formula, space group, case, theory, remark, result, observed
InCo3BiS2, R-3m, -, PBE, -, net spin moment 0.12 μB/atom, -
Ta2WRu, P4/mmm, -3% uniaxial strain along [110], PET-OMat-S (machine-learned potential), -, lowest q = 0 optical phonon frequency ν_opt (minus sign if imaginary) 97.90 cm-1, -
thallium hexafluorosilicate (Tl2SiF6), Fm-3m, -, PBEsol, without LO-TO splitting, maximum zone-center phonon frequency (no LO-TO splitting) 700 cm-1, "highest zone-centre phonon = 690 cm⁻¹ (powder, ATR infrared spectroscopy)"
Ni3Cu3Sn2, Pmm2, +2% biaxial strain in the (100) plane, PET-OMat-S (machine-learned potential), -, cell volume per atom 13.9 A^3/atom, -
GaAlN2, P3m1, "-1.5% uniaxial strain along [1-100], other dimensions held", PBEsol, -, "E_strain 2.918 meV/atom; σ (uniaxial, tension positive) -5.557 GPa", -
WZrS4, P-6m2, -, LDA, -, lowest q = 0 optical phonon frequency ν_opt (minus sign if imaginary) 25.04 cm-1, -
CuSbC2O6, R-3, at 4.5 GPa, PBEsol, doubtful, electron effective mass m* 1.71 m0, -
cubic strontium titanate, Pm-3m, -3% uniaxial strain along [001], LDA, -, "E_strain 12.15 meV/atom; σ (uniaxial, tension positive) -11.64 GPa", -
Ba3ZrSn2O9, P4/mmm, -, PBE, -, direction-averaged hole mass m_h (harmonic mean) 1.303 m0, -
TiReS2Se2, Pm, -, PBE+D3(BJ), -, cell volume per atom 18.9 A^3/atom, -
VHfTaC3, P3m1, +1.5% biaxial strain in the (0001) plane, PBE, -, lattice strain perpendicular to the (0001) planes -0.883 %, -
ordered Hf0.75Zr0.25Se2, C2/m, "+2% biaxial strain in the (100) plane, other dimensions held", r2SCAN+rVV10, -, direction-averaged hole mass m_h (harmonic mean) 0.586 m0, -